2-MnP4 [P-1] by optB88-vdW → volume per atom 15 Å³/atom [observed: volume = 14.61 Å³/atom (diffraction)]
B2 TiCo by LAK → spin moment of titanium 0.43 μ_B, spin moment of cobalt 1.68 μ_B
chalcopyrite CdSnP2 by optB86b-vdW → ΔH_f -0.1 eV per atom [observed: formation enthalpy = -89.8 kJ/mol]
MnB4 [P2_1/c] by vdW-DF2 → volume per atom 8 Å³/atom [observed: MnB4 (C2/m): volume = 7.33 Å³/atom (diffraction)]
AgInTe2 [I-42d] by optB86b-vdW → ΔH_f -0.2 eV per atom [observed: formation enthalpy = -115.1 kJ/mol (powder, 298 K, solid-state EMF at 420-489 K)]
EuIrGe3 [I4mm] by HSE → ΔH_f -0.6 eV per atom
orthorhombic OsB2 [Pmmn] by r2SCAN+rVV10 → volume per atom 9 Å³/atom [observed: volume = 9.18 Å³/atom (diffraction)]
RbSb [P2_12_12_1] by HSEsol → unit cell dimension a 7.145 angstrom, lattice parameter b 7.329 angstrom, c-axis length 12.742 angstrom [observed: a = 7.197, b = 7.315, c = 12.815 Å (diffraction, on the paper's own axes)]
monoclinic SrAl2O4 by BEEF-vdW → ΔH_f -3.1 eV per atom [observed: formation enthalpy = -2325 kJ/mol (298 K, Barin's thermochemical tables)]
crednerite CuMnO2 by PBE0 → unit cell dimension a 5.679 angstrom, lattice parameter b 2.874 angstrom, c-axis length 5.876 angstrom, unit-cell angle β 104.11 degrees [observed: a = 5.592, b = 2.883, c = 5.892 Å (on the paper's own axes)]
KInS2 [C2/c], at the r2SCAN+rVV10 geometry by B3LYP → theoretical band gap 3.5 eV
rock-salt CaO [Fm-3m] by PBE+D3 → shear modulus (isotropic average) 79.5 GPa, isotropic modulus of elasticity E 193 GPa, aggregate Poisson's ratio 0.214, single-crystal elastic constant C11 226 GPa, single-crystal elastic constant C12 55.8 GPa, single-crystal elastic constant C13 55.8 GPa [observed: shear modulus = 81.2 GPa (lime, 298 K, isotropic average), Young's modulus = 200 GPa (ceramic), Poisson's ratio = 0.21 (lime), C11 = 223 GPa (NaCl type, single crystal, 298 K, adiabatic), C12 = 57.81 GPa (rock salt, 298 K, sound velocities)]
double perovskite Cs2NaFeCl6 [Fm-3m] by r2SCAN+U+rVV10, harmonic (remark: without LO-TO splitting) → highest optical phonon frequency at Γ 297 1/cm [observed: highest zone-centre phonon = 299.7 cm⁻¹ (single crystal, 110 K, polarised Raman scattering)]
zinc-blende AlP by r2SCAN+D3 → ΔH_f -0.7 eV per atom [observed: formation enthalpy = -39.8 kcal/mol (298 K)]
Ag2CrO4 [Pnma] by r2SCAN0 → theoretical band gap 3.8 eV [observed: band gap = 1.76 eV (orthorhombic, powder, UV-vis diffuse reflectance)]
CdSb [Pbca] by HSE → single-crystal elastic constant C33 73.2 GPa, single-crystal elastic constant C44 16.5 GPa, single-crystal elastic constant C66 24.3 GPa
A15 Zr3Au [Pm-3n] by GGA-PBEsol → ΔH_f -0.4 eV per atom
Li2B4O7 [I4_1cd] by r2SCAN+D4 → volume per atom 9 Å³/atom [observed: volume = 8.89 Å³/atom (diffraction)]
pyrochlore Y2Ti2O7 by vdW-DF2 → ΔH_f -3.7 eV per atom [observed: formation enthalpy = -3874 kJ/mol (298 K)]
Tl4CdI6 [P4/mnc] by GGA-PBE → ΔH_f -0.6 eV per atom
Pb3BiV3O12 [Cc] by r2SCANh → theoretical band gap 3.6 eV
rutile MnF2, geometry optimized at the r²SCAN+U level by G₀W₀@r2SCAN+U → theoretical band gap 6.5 eV [observed: band gap = 9.0 eV (rutile)]
MnGa4 [Im-3m] by revPBE+D3 → spin moment of manganese 1.12 μ_B [observed: ordered moment = 0.8 μB (for Mn, at 1.5 K, by neutron powder diffraction, on a polycrystal)]
3C-SiC by vdW-DF3-opt2 → TO phonon wavenumber at the Brillouin zone centre 781 1/cm [observed: zone-centre TO phonon = 796 cm⁻¹ (cubic)]
yellow InCl by optB86b-vdW → volume per atom 29 Å³/atom [observed: volume = 29.56 Å³/atom (diffraction)]
CeCu2Si2 [I4/mmm] by HSE (remark: in its own antiferromagnetic order) → net magnetization 0.0 μ_B/atom
CsAg5Te3 [P42/mnm], on the r2SCAN+rVV10 structure by r2SCANh → theoretical band gap 0.6 eV
Laves phase CsBi2 by SCAN → volume per atom 38 Å³/atom
orthorhombic perovskite AgNbO3 [Pbcm] by r2SCAN+D3 → theoretical band gap 2.0 eV [observed: band gap = 2.8 eV (polycrystal, UV-vis absorption)]
Ca(OH)2 [P-3m1] by r2SCAN+rVV10 (remark: without LO-TO splitting) → highest optical phonon frequency at Γ 3790 1/cm [observed: highest zone-centre phonon = 3645 cm⁻¹ (brucite type, powder, infrared spectroscopy)]
TiBe12 [I4/mmm] by rev-vdW-DF2 → bulk modulus B 127 GPa [observed: bulk modulus = 136 GPa (ceramic, ultrasonic velocity)]
CoP3 [Im-3] by r2SCAN, at 300 K with vibrations → volume per atom 14 Å³/atom [observed: volume = 14.33 Å³/atom (diffraction)]